First-principles data

RuO2 in Pa-3, #205
functional: DFT-r2SCAN
volume: 9.5 Å³/atom
experiment: RuO2 (P42/mnm): volume 10.45 Å³/atom (diffraction)

Nb2PdTe5 in C2/m, #12
functional: r²SCAN+rVV10
volume: 25.7 Å³/atom